Calculated properties

Within PBEsol, ordered BaTe0.5S0.5 [P4/mmm, tetragonal] is found to have a transverse speed of sound in a polycrystal of 2.083 km/s and an elastic Debye temperature of 206.6 K.

Within MACE-MPA-0 (machine-learned potential), NaNCO [R3m, rhombohedral] (+2.4% biaxial strain in the (0001) plane) is found to have an energy relative to the unstrained cell of 2.033 meV/atom and a mean in-plane stress, positive in tension of 0.863 GPa.

Within r2SCAN, Pb2ZnSe2Te [I4/mmm, tetragonal] (on the lattice of Pb2SnSe2Te) is found to have a mean distance to the nearest neighbour of 2.788 Å and a mean distance from the Zn site to its 6 nearest neighbours of 2.940 Å.

InB3N4 [P-43m] (+1.5% biaxial strain in the (001) plane) was studied in r2SCAN, where its electron effective mass equals 0.87 electron masses.

Within PET-OMat-S+D3(BJ) (machine-learned potential), InAl2PAs2 [I-4m2, tetragonal] is found to have a lowest optical phonon at the zone centre (negative if imaginary) of 58.87 cm⁻¹.

ordered Hf0.25Zr0.5Ti0.25N [I-4m2, tetragonal] was studied in SevenNet-l3i5 (machine-learned potential), where its lowest optical phonon at the zone centre (negative if imaginary) equals 140.1 cm⁻¹.

Within LDA, YTaS4 [P2/c, monoclinic] is found to have an electron effective mass of 1.27 electron masses.

Within PBE+D3(BJ), ordered Ge0.75Si0.25 [P3m1, trigonal] (-1.5% biaxial strain in the (0001) plane) (remark: doubtful: the gap is so narrow that the bands may be crossed or inverted) is found to have a theoretical band gap of 0.12 eV.

Experimentally, Rb (Im-3m) at ambient pressure has a volume of 88.37 Å³/atom (77 K, diffraction). Rb [Im-3m] (at 4.5 GPa) was studied in PBEsol, where its volume equals 49.2 Å³ per atom.

As measured, ScRu (Pm-3m) has a volume of 16.43 Å³/atom (diffraction). B2 ScRu [Pm-3m] was studied in r2SCAN, where its volume equals 16.3 Å³ per atom.

antifluorite diberyllium carbide was studied in PBEsol, where its bulk modulus equals 207 GPa.

In experiments on unstrained PbTiO3 (P4mm), the volume is 12.66 Å³/atom (90 K, diffraction). Within PBE, PbTiO3 [P4mm] (+2.25% biaxial strain in the (001) plane) (remark: doubtful: it relaxed to a cell whose proportions differ from the given one's by over 8%) is found to have a volume of 13.9 Å³ per atom.

Within PBEsol, MoNb2N3 [P-6m2] is found to have a density of states within about 0.2 eV of the Fermi level of 0.378 states/eV per atom, a Drude plasma energy (mean over directions) of 4.012 eV, a Drude plasma energy (in the basal plane) of 4.349 eV, a Drude plasma energy (along c) of 3.235 eV, a resistivity times mean free path, ρλ (mean over directions) of 12.14 10⁻¹⁶ Ω m² and a resistivity times mean free path, ρλ (in the basal plane) of 10.97 10⁻¹⁶ Ω m².

Experiment gives Rb2SiF6 (Fm-3m) a formation enthalpy of -2838 kJ/mol (single crystal, 298 K). rubidium fluosilicate [Fm-3m, cubic] was studied in PET-MAD-S 1.6 (machine-learned potential), where its formation energy equals -3.44 eV per atom.

Experimentally, ScN (Fm-3m) has a volume of 11.46 Å³/atom (diffraction). Within RPBE, rock-salt scandium(III) nitride is found to have a volume of 11.8 Å³ per atom.

Within r2SCAN, RhPtAl2 [P4/mmm, tetragonal] is found to have a lowest optical phonon at the zone centre (negative if imaginary) of 104.8 cm⁻¹.

When MgTiO3 (R-3) is measured, a = 5.054, c = 13.898 Å (geikielite, ilmenite type, 299 K, X-ray diffraction) and the density is 4.05 g/cm³ (geikielite, natural mineral, specific gravity). Within PBEsol, geikielite (magnesium titanium trioxide) is found to have a lattice constant a of 5.050 Å, a lattice constant c of 13.85 Å, a density of 3.913 g/cm³, a mean distance to the nearest neighbour of 1.901 Å and a mean distance from Ti to its 6 nearest neighbours of 1.980 Å.

Within PBEsol, GaBP2 [P3m1, trigonal] (remark: doubtful) is found to have a static dielectric constant of 11.2.

Experiment gives SrF2 (Fm-3m) a volume of 16.26 Å³/atom (diffraction). cubic strontium difluoride was studied in optB88-vdW, where its volume equals 16.5 Å³ per atom.

CdSc2Se4 [I-4] was studied in PBE0, where its theoretical band gap equals 3.64 eV.

dipotassium hexafluoronickelate [Fm-3m, cubic] was studied in PBEsol, where its volume equals 14.6 Å³ per atom.

Heusler ZrCu2Al was studied in PW91, where its density of states within about 0.2 eV of the Fermi level equals 0.324 states/eV per atom and its mean Fermi velocity equals 6.985 10⁵ m/s.

ordered Ta0.5Nb0.5B [P4/mmm, tetragonal] (on the lattice of TaNbC2) was studied in BLYP, where its density of states within about 0.2 eV of the Fermi level equals 0.189 states/eV per atom and its mean Fermi velocity equals 5.786 10⁵ m/s.

When HfNiSn (F-43m) is measured, the band gap is 0.49 eV (roughly, above 200 K, from the activation of conduction, on a single crystal). half-Heusler HfNiSn [F-43m] (+3.6% biaxial strain in the (001) plane, other dimensions held) was studied in GW (G0W0 from PBE), where its theoretical band gap equals 0.76 eV.